{"compound": "Ti4MoSi3 (titanium molybdenum silicide)", "space_group": "#65", "method": "GGA-PBEsol", "density of states within about 0.2 eV of the Fermi energy [states/eV per atom]": 0.894}
{"compound": "InVO4", "space_group": "I41/a", "system": "+1.5% shear strain between [100] and [001]", "method": "HSE06", "remark": "doubtful", "harmonic average of the effective mass of holes over crystal directions [mₑ]": 1.766}
{"compound": "Ti5Co6Cu intermetallic", "space_group": "#71", "system": "+3% strain along [001], no Poisson relaxation", "method": "MACE-MPA-0 (machine-learned potential)", "E(ε) − E(0) [meV per atom]": 9.019, "uniaxial stress σ (positive in tension) [GPa]": 7.301}
{"compound": "NbCo4Ti5", "space_group": "P4/mmm", "method": "GGA-PBEsol", "remark": "doubtful", "total magnetic moment per atom [μB per atom]": 0.06}
{"compound": "Pt4Cu3Al intermetallic", "space_group": "#139", "system": "(001) plane strained biaxially by +2%", "method": "HSE06", "theoretical energy band gap [eV]": 0.00}
{"compound": "Fe6Pd5Ni", "space_group": "Immm", "method": "MACE-MPA-0 (machine-learned potential)", "lowest ω_opt(Γ) (< 0 if imaginary) [cm-1]": 80.66}
{"compound": "FeAu2In intermetallic", "space_group": "#47", "system": "uniaxial [100] strain of -1.5%", "method": "HSE06", "remark": "doubtful", "theoretical energy band gap [eV]": 0.00}
{"compound": "NiAs-type MgTe", "space_group": "P63/mmc", "system": "+1% uniaxial strain along [1-100]", "method": "GLLB-SC", "harmonic average of the effective mass of holes over crystal directions [mₑ]": 0.363}
{"compound": "MoRu6Co intermetallic", "space_group": "#35", "system": "uniaxial [010] strain of +0.8%", "method": "GGA-PBEsol", "density of states within about 0.2 eV of the Fermi energy [states/eV per atom]": 0.968, "E(ε) − E(0) [meV per atom]": 1.348, "uniaxial stress σ (positive in tension) [GPa]": 4.195}
{"compound": "Cu2InBSe4", "space_group": "#39", "method": "r²SCAN", "median optical transition energy [eV]": 3.587, "total-energy difference E − E(ordered I-4) [meV per atom]": 32.13}
{"compound": "SrZnS2O8", "space_group": "#147", "method": "HSE06", "theoretical smallest valence-to-conduction band gap at the same k-point [eV]": 7.557, "harmonic average of the effective mass of holes over crystal directions [mₑ]": 2.019}
{"compound": "CoIn2TiO6 (cobalt indium titanium oxide)", "space_group": "#146", "method": "PET-OMat-S (machine-learned potential)", "cell volume per atom [Å³ per atom]": 11.9}
{"compound": "U2Rh2Ga intermetallic", "space_group": "#127", "method": "GGA-PBEsol", "bulk modulus [GPa]": 149}
{"compound": "KCaPO4", "space_group": "#14", "method": "GGA-PBEsol", "cell volume per atom [Å³ per atom]": 16.8}
{"compound": "MgSnSeTe", "space_group": "#186", "method": "HSE06", "theoretical smallest valence-to-conduction band gap at the same k-point [eV]": 1.728, "harmonic average of the effective mass of holes over crystal directions [mₑ]": 0.436}
{"compound": "In5Br4I", "space_group": "C2/m", "method": "GGA-PBEsol", "remark": "doubtful", "electron effective mass [mₑ]": 0.22}
{"compound": "Au2GaAl2 intermetallic", "space_group": "#36", "method": "r²SCAN", "cell volume per atom [Å³ per atom]": 17.9}
{"compound": "HfTi4N5 (hafnium titanium nitride)", "space_group": "#139", "method": "TM", "theoretical energy band gap [eV]": 0.00}
{"compound": "PdPtCu2O4", "space_group": "P2/m", "system": "-3% uniaxial strain along [001]", "method": "BEEF-vdW", "cell volume per atom [Å³ per atom]": 11.8}
{"compound": "Mg2CdTe3 (magnesium cadmium telluride)", "space_group": "#139", "method": "r2SCAN+SOC", "density of states within about 0.2 eV of the Fermi energy [states/eV per atom]": 0.155}
{"compound": "MnNiSeS", "space_group": "Pmm2", "system": "+1% uniaxial strain along [010]", "method": "r2SCAN+rVV10", "cell volume per atom [Å³ per atom]": 17.2}
{"compound": "Co8Pt intermetallic", "space_group": "#139", "system": "lattice fixed to that of Co8Ni", "method": "r²SCAN", "mean distance to the closest neighbouring atom [angstrom]": 2.405, "average Pt-site bond length (12 nearest neighbors) [angstrom]": 2.529}
{"compound": "Y8CoAg2 intermetallic", "space_group": "#12", "method": "MACE-MPA-0 (machine-learned potential)", "lowest ω_opt(Γ) (< 0 if imaginary) [cm-1]": 21.26}
{"compound": "Tl4CdHgS4 (thallium cadmium mercury sulfide)", "space_group": "#10", "system": "lattice fixed to that of Tl4CdHgSe4", "method": "GGA-PBEsol", "energy at which optical absorption first reaches 10 per micrometre [eV]": 1.865, "power reflection coefficient at 589 nm [%]": 37.67, "index of refraction at 589 nm": 4.022, "589 nm extinction coefficient": 0.768, "index of refraction at 193 nm": 1.162, "193 nm extinction coefficient": 1.778}
{"compound": "AgCuHgSnSe4", "space_group": "#5", "method": "SevenNet-0 (machine-learned potential)", "cell volume per atom [Å³ per atom]": 27.3}
{"compound": "NiCo6Ge", "space_group": "P-6m2", "system": "-1.5% biaxial strain in the (0001) plane", "method": "GGA-PBEsol", "perpendicular strain ε⊥ along the (0001) normal [%]": 1.024}
{"compound": "Ti3VC2P2", "space_group": "P-3m1", "method": "MS-PBEl", "density of states within about 0.4 eV of the Fermi energy [states/eV per atom]": 0.424}
{"compound": "CaSnO3", "space_group": "R-3", "system": "+1.5% shear strain between [0001] and [1-100]", "method": "GGA-PBEsol", "remark": "doubtful", "harmonic average of the effective mass of holes over crystal directions [mₑ]": 2.123}
{"compound": "CaZn intermetallic", "space_group": "#221", "method": "LDA", "formation enthalpy [eV atom⁻¹]": -0.24}
{"compound": "GaB2NSb2", "space_group": "P3m1", "method": "SOGGA", "cell volume per atom [Å³ per atom]": 16.0}
{"compound": "copper pyroarsenate", "space_group": "#12", "system": "uniaxial [001] strain of -0.8%", "method": "PET-OMat-S (machine-learned potential)", "cell volume per atom [Å³ per atom]": 13.2, "experimental value": "unstrained Cu2As2O7 (C2/c): volume = 12.40 Å³/atom (293 K, diffraction)"}
{"compound": "Hf2Ga3Si (hafnium gallium silicide)", "space_group": "#70", "method": "r²SCAN", "formation enthalpy [eV atom⁻¹]": -0.27}